Calculated properties

Crystal, Space group, System, Functional, Result, measured
RuGe2, C2/m, +1% uniaxial strain along [100], DFT (r2SCAN), cell length a 9.089 Å; unit-cell edge length b 3.083 Å; unit-cell edge length c 7.687 Å; density 8.716 g/cm³; avg. NN distance r_NN 2.498 Å; shortest Ge nearest-neighbour distance 2.425 Å, -
rhombohedral SbAsN₆, No. 146, -, DFT (r2SCAN), cell length a 7.049 Å; unit-cell edge length c 6.568 Å; density 4.948 g/cm³; avg. NN distance r_NN 1.580 Å; shortest Sb nearest-neighbour distance 2.160 Å; maximum first-shell Sb–neighbour separation r_max 2.160 Å, -
tetragonal Nb-Pt-Al compound NbPtAl₂, No. 123, +0.75% uniaxial strain along [001], DFT (r2SCAN), cell length a 2.909 Å; unit-cell edge length c 7.342 Å; density 9.139 g/cm³; avg. NN distance r_NN 2.702 Å; shortest Nb nearest-neighbour distance 2.877 Å; maximum first-shell Nb–neighbour separation r_max 2.909 Å, -
cubic ordered Ge₀.₁₂₅Si₀.₈₇₅, No. 215, +1.2% uniaxial strain along [111], DFT (r2SCAN), cell length a 5.480 Å; density 2.717 g/cm³; avg. NN distance r_NN 2.365 Å; shortest Si nearest-neighbour distance 2.361 Å; maximum first-shell Si–neighbour separation r_max 2.407 Å; average transverse strain -0.191 %, -
tetragonal Zr-Pd-Zn compound ZrPd₂Zn₃, No. 99, -, DFT (r2SCAN), cell length a 3.170 Å; unit-cell edge length c 9.237 Å; density 8.950 g/cm³; avg. NN distance r_NN 2.671 Å; Zr–neighbour distance averaged over the 14 closest atoms 3.021 Å, -
orthorhombic aluminum zirconium oxide Al₂ZrO₅, No. 63, +0.5% biaxial strain in the (001) plane, DFT (r2SCAN), cell length a 3.651 Å; unit-cell edge length b 9.583 Å; unit-cell edge length c 10.24 Å; density 4.174 g/cm³; avg. NN distance r_NN 1.888 Å; shortest O nearest-neighbour distance 1.820 Å, -
wurtzite cadmium telluride, -, -0.75% biaxial strain in the (11-20) plane, DFT (r2SCAN), cell length a 4.615 Å; unit-cell edge length c 7.540 Å; density 5.688 g/cm³; avg. NN distance r_NN 2.830 Å; shortest Cd nearest-neighbour distance 2.830 Å; maximum first-shell Cd–neighbour separation r_max 2.836 Å, "unstrained CdTe (P63mc): a = 4.57, c = 7.47 Å; unstrained CdTe (wurtzite, P63mc): density 5.9 g/cm³ (300 K)"
GaAl2P3, I-4m2, -1.2% uniaxial strain along [001], DFT (r2SCAN), cell length a 3.883 Å; unit-cell edge length c 16.18 Å; density 2.950 g/cm³; avg. NN distance r_NN 2.362 Å; shortest Al nearest-neighbour distance 2.361 Å; maximum first-shell Al–neighbour separation r_max 2.365 Å, -
tetragonal zirconium copper arsenide Zr₂CuAs₄, No. 115, -0.75% biaxial strain in the (001) plane, DFT (r2SCAN), cell length a 3.737 Å; unit-cell edge length c 9.238 Å; density 7.024 g/cm³; avg. NN distance r_NN 2.585 Å; shortest Cu nearest-neighbour distance 2.390 Å; maximum first-shell Cu–neighbour separation r_max 2.390 Å, -
orthorhombic ordered InAs₀.₂₅Sb₀.₇₅, No. 25, -2% biaxial strain in the (001) plane, DFT (r2SCAN), cell length a 4.467 Å; unit-cell edge length b 8.954 Å; unit-cell edge length c 6.567 Å; density 5.686 g/cm³; avg. NN distance r_NN 2.731 Å; shortest Sb nearest-neighbour distance 2.798 Å, -
MgCdS2, P-4m2, -2.4% biaxial strain in the (001) plane, DFT (r2SCAN), cell length a 3.988 Å; unit-cell edge length c 5.936 Å; density 3.532 g/cm³; avg. NN distance r_NN 2.462 Å; shortest Mg nearest-neighbour distance 2.438 Å; maximum first-shell Mg–neighbour separation r_max 2.438 Å, -
tetragonal Ta-W-Ru compound Ta₄WRu₃, No. 139, -, DFT (r2SCAN), cell length a 4.491 Å; unit-cell edge length c 12.66 Å; density 15.75 g/cm³; avg. NN distance r_NN 2.727 Å, -
monoclinic CdSbP, No. 5, +1% uniaxial strain along [100], hybrid DFT (HSE06), cell length a 4.819 Å; unit-cell edge length b 11.54 Å; unit-cell edge length c 6.259 Å; density 5.431 g/cm³; avg. NN distance r_NN 2.467 Å; shortest Cd nearest-neighbour distance 2.662 Å, -
tetragonal Rh-Au-Zn compound RhAu₂Zn₃, No. 123, -, DFT (r2SCAN), cell length a 2.999 Å; unit-cell edge length c 9.899 Å; density 12.92 g/cm³; avg. NN distance r_NN 2.659 Å; Au–neighbour distance averaged over the 14 closest atoms 2.906 Å, -
HfPt3S8, P-3m1, -3% biaxial strain in the (0001) plane, r²SCAN+D3(BJ), cell length a 3.459 Å; unit-cell edge length c 22.18 Å; density 7.371 g/cm³; avg. NN distance r_NN 2.403 Å; shortest Pt nearest-neighbour distance 2.368 Å; maximum first-shell Pt–neighbour separation r_max 2.371 Å, -
monoclinic GaAlInB₂N₅, No. 8, -0.8% biaxial strain in the (001) plane, DFT (r2SCAN), cell length a 15.36 Å; unit-cell edge length b 2.924 Å; unit-cell edge length c 4.323 Å; density 5.393 g/cm³; avg. NN distance r_NN 1.707 Å; shortest Al nearest-neighbour distance 1.860 Å, -
monoclinic Y₄GaPS₂, No. 10, -, DFT (r2SCAN), cell length a 6.997 Å; unit-cell edge length b 3.937 Å; unit-cell edge length c 7.011 Å; density 4.728 g/cm³; avg. NN distance r_NN 2.817 Å; conventional unit-cell parameter β 108.9 degrees, -
monoclinic Hf₂Zr₂Se₇Te, No. 6, -, r²SCAN+D3(BJ), cell length a 6.568 Å; unit-cell edge length b 3.797 Å; unit-cell edge length c 12.60 Å; density 6.445 g/cm³; avg. NN distance r_NN 2.688 Å; conventional unit-cell parameter β 90.13 degrees, -
monoclinic InAl₂As₂P, No. 8, -, hybrid DFT (HSE06), cell length a 7.031 Å; unit-cell edge length b 4.063 Å; unit-cell edge length c 9.999 Å; density 4.065 g/cm³; avg. NN distance r_NN 2.467 Å; Al–neighbour distance averaged over the 4 closest atoms 2.460 Å, -
tetragonal hafnium thorium chloride HfThCl₈, No. 119, +1.5% biaxial strain in the (110) plane, DFT (r2SCAN), cell length a 8.244 Å; unit-cell edge length c 7.563 Å; density 4.486 g/cm³; avg. NN distance r_NN 2.598 Å; shortest Hf nearest-neighbour distance 2.505 Å; maximum first-shell Hf–neighbour separation r_max 2.788 Å, -
trigonal Ga₄P₂AsSb, No. 156, -, DFT (r2SCAN), cell length a 3.999 Å; unit-cell edge length c 13.23 Å; density 4.872 g/cm³; avg. NN distance r_NN 2.415 Å, -
marcasite-type RuAs2, Pnnm, +2% uniaxial strain along [001], DFT (r2SCAN), cell length a 5.401 Å; unit-cell edge length b 6.200 Å; unit-cell edge length c 3.061 Å; density 8.130 g/cm³; avg. NN distance r_NN 2.456 Å; shortest As nearest-neighbour distance 2.456 Å, "RuAs2 (Pnnm): a = 5.428, b = 6.183, c = 2.969 Å (diffraction, on the paper's own axes); unstrained RuAs2 (marcasite, Pnnm): density 8.25 g/cm³ (from X-ray cell)"
tetragonal barium gold gallium germanide BaAu₂GaGe, No. 119, -0.75% biaxial strain in the (110) plane, DFT (r2SCAN), cell length a 4.631 Å; unit-cell edge length c 10.76 Å; density 9.697 g/cm³; avg. NN distance r_NN 2.811 Å; shortest Ge nearest-neighbour distance 2.627 Å; maximum first-shell Ge–neighbour separation r_max 2.627 Å, -
chalcopyrite ZnSiP2, I-42d, at 5 GPa, DFT (r2SCAN), cell length a 5.290 Å; unit-cell edge length c 10.31 Å; density 3.579 g/cm³; avg. NN distance r_NN 2.249 Å; shortest Zn nearest-neighbour distance 2.319 Å; maximum first-shell Zn–neighbour separation r_max 2.319 Å, "ZnSiP2 (I-42d) at ambient pressure: density 3.39 g/cm³ (X-ray); ZnSiP2 (chalcopyrite, I-42d) at ambient pressure: a = 5.4, c = 10.441 Å (298 K)"
GePb2Si2C4Sn, P1, +1% uniaxial strain along [001], hybrid DFT (HSE06), cell length a 5.085 Å; unit-cell edge length b 6.022 Å; unit-cell edge length c 6.247 Å; density 7.335 g/cm³; avg. NN distance r_NN 2.053 Å; shortest Sn nearest-neighbour distance 2.193 Å, -
β-Ga2O3, C2/m, at 5 GPa, DFT (r2SCAN), cell length a 12.13 Å; unit-cell edge length b 3.025 Å; unit-cell edge length c 5.789 Å; density 6.037 g/cm³; avg. NN distance r_NN 1.854 Å; shortest Ga nearest-neighbour distance 1.828 Å, "Ga2O3 (C2/m): a = 4.982, c = 13.433 Å (298 K, on the paper's own axes); Ga2O3 (beta, C2/m) at ambient pressure: density 5.88 g/cm³"
stannite Ag₂CdSnSe₄, -, -, DFT (r2SCAN), cell length a 6.009 Å; unit-cell edge length c 12.42 Å; density 5.647 g/cm³; avg. NN distance r_NN 2.598 Å, "Ag2CdSnSe4 (orthorhombic, Cmc21): density 5.821 g/cm³ (calculated from X-ray lattice parameters)"
orthorhombic Ta-Ir compound TaIr₅, No. 65, -0.75% biaxial strain in the (001) plane, DFT (r2SCAN), cell length a 3.854 Å; unit-cell edge length b 11.56 Å; unit-cell edge length c 3.915 Å; density 21.75 g/cm³; avg. NN distance r_NN 2.693 Å; shortest Ta nearest-neighbour distance 2.688 Å, -
SrPdH4, Immm, -, DFT (r2SCAN), cell length a 4.175 Å; unit-cell edge length b 5.030 Å; unit-cell edge length c 7.055 Å; density 4.440 g/cm³; avg. NN distance r_NN 1.807 Å; Pd–neighbour distance averaged over the 4 closest atoms 1.632 Å, -
anti-CdI2-type dititanium oxide, -, -, DFT (r2SCAN), cell length a 2.953 Å; unit-cell edge length c 4.809 Å; density 5.109 g/cm³; avg. NN distance r_NN 2.139 Å, "a = 2.959 Å (anti-CdI2 type, 298 K), density 5 g/cm³ (hexagonal, X-ray density)"
tetragonal CsNa₂SbSe₄, No. 121, -, DFT (r2SCAN), cell length a 7.693 Å; unit-cell edge length c 9.179 Å; density 3.770 g/cm³; avg. NN distance r_NN 2.748 Å; average distance from Se to the nearest atom 2.488 Å, -
Z phase (TaCrN), -, +1.5% biaxial strain in the (001) plane, DFT (r2SCAN), cell length a 3.040 Å; unit-cell edge length c 7.317 Å; density 12.13 g/cm³; avg. NN distance r_NN 2.099 Å; shortest Ta nearest-neighbour distance 2.176 Å; maximum first-shell Ta–neighbour separation r_max 2.290 Å, -